Simulation summary

Within GGA-PBEsol, CsAuCdSe2 (Cmme) (+1.5% biaxial strain in the (001) plane) (remark: without LO-TO splitting) is found to have a highest zone-center phonon frequency of 234 cm-1.

rhombohedral InZnPtBa (R3m) ([0001] axis strained uniaxially by -0.75%) was studied in GGA-PBEsol (remark: without LO-TO splitting), where its highest zone-center phonon frequency equals 186 cm-1.

Within PET-OMat-S (machine-learned potential), cubic FeCa4 (Pm-3m) (remark: without LO-TO splitting) is found to have a highest zone-center phonon frequency of 221 cm-1.

Within LDA, orthorhombic AlGaAsSb (Pmc21) (+1% (100) biaxial strain) (remark: without LO-TO splitting) is found to have a highest zone-center phonon frequency of 349 cm-1.

Within GGA-PBEsol, tetragonal InVZr2 (P4/mmm) (remark: without LO-TO splitting) is found to have a highest zone-center phonon frequency of 210 cm-1.

Within GGA-PBEsol, wurtzite ZnO (P63mc) (-3% biaxial strain in the (10-10) plane) (remark: without LO-TO splitting) is found to have a highest zone-center phonon frequency of 538 cm-1. When ZnO (P63mc) is measured, the highest zone-centre phonon is 552 cm⁻¹ (the silent B1 mode, at 10 K, by inelastic neutron scattering, on a single crystal).

orthorhombic AlCa2Si (Amm2) was studied in PET-MAD-S 1.6 (machine-learned potential) (remark: without LO-TO splitting), where its highest zone-center phonon frequency equals 341 cm-1.

orthorhombic Zn6Cu2Ag2LuLa (Imm2) (+0.8% (010) biaxial strain) was studied in GGA-PBEsol (remark: without LO-TO splitting), where its highest zone-center phonon frequency equals 239 cm-1.

tetragonal NiMoHfSi2 (I-4m2) (with the lattice vectors of HfCoNiSi2) was studied in HSE (remark: without LO-TO splitting), where its highest zone-center phonon frequency equals 587 cm-1.

rhombohedral ZnHgSSe (R3m) (-1.5% (0001) biaxial strain) was studied in optPBE-vdW (remark: without LO-TO splitting), where its highest zone-center phonon frequency equals 276 cm-1.

CuPdAs (F-43m) was studied in GGA-PBEsol (remark: without LO-TO splitting), where its highest zone-center phonon frequency equals 208 cm-1.

tetragonal W3Nb (P4/mmm) was studied in r²SCAN (remark: without LO-TO splitting), where its highest zone-center phonon frequency equals 263 cm-1.

cubic TiCa6S8 (Fm-3m) was studied in PET-OMat-S (machine-learned potential) (remark: without LO-TO splitting), where its highest zone-center phonon frequency equals 281 cm-1.

Within MACE-MPA-0 (machine-learned potential), tetragonal Al4Mo (I4/m) (remark: without LO-TO splitting) is found to have a highest zone-center phonon frequency of 319 cm-1.

Within GGA-PBEsol, triclinic Sn2Li4Se3STe2 (P1) (remark: without LO-TO splitting) is found to have a highest zone-center phonon frequency of 394 cm-1.

Within GGA-PBEsol, RbK5P2 (P3m1) (-0.75% biaxial strain in the (0001) plane) (remark: without LO-TO splitting) is found to have a highest zone-center phonon frequency of 167 cm-1.